Q: What does GGA-PBE give for trigonal LuF3 [P-3m1] (+2.4% (0001) biaxial strain)?
A: The mean electronic relative permittivity is 2.337, the long-wavelength refractive index (mean over directions) is 1.529 and the birefringence (extraordinary less ordinary index) is -0.013.
When unstrained LuF3 (Pnma) is measured, the electronic permittivity is 2.367 (along b, 295 K, polarized infrared reflectance) and the refractive index is 1.525 (at 589 nm).

Q: What does HSE06@PBE give for trigonal BeCl2 [P-3m1] (uniaxial strain ∥ [1-100]: -0.8%)?
A: The calculated smallest direct gap is 7.688 eV.

Task: estimate the GFN1-xTB (tight binding) result for rhombohedral Co4GeSi3 [R3] (4 GPa).
Answer: lowest optical phonon at the zone centre (negative if imaginary) 148.7 cm⁻¹

Q: What does GGA-PBE give for ScAlN2 [P3m1]?
A: The hole mass (harmonic mean over directions) is 2.850 m_e.

Task: estimate the r²SCAN+rVV10 result for trigonal H2NiO2 [P-3m1] (+0.75% (0001) biaxial strain).
Answer: magnetic moment 0.40 μB per atom

Task: estimate the DFT-LDA result for BiSbSe2 [P3m1].
Answer: volume 27.3 Å³ per atom

Task: estimate the HSE06+D3(BJ)-ATM result for rhombohedral ScZnAlO4 [R3m] (-1% (0001) biaxial strain).
Answer: calculated band gap 5.10 eV

Task: estimate the GGA-PBEsol result for cubic TaCo2 [Fd-3m] (+0.5% (111) biaxial strain).
Answer: lattice constant a 6.650 Å, density 13.50 g/cm³, mean distance to the nearest neighbour 2.478 Å, shortest distance from Ta to its first shell of neighbours 2.744 Å and longest distance from Ta to its first shell of neighbours 2.882 Å
Measurements on unstrained TaCo2 (α, MgZn2 type, P63/mmc) find a density of 12.73 g/cm³ (X-ray density, X-ray diffraction). Measurements on unstrained TaCo2 (MgCu2 type (C15), Fd-3m) find a = 6.732 Å.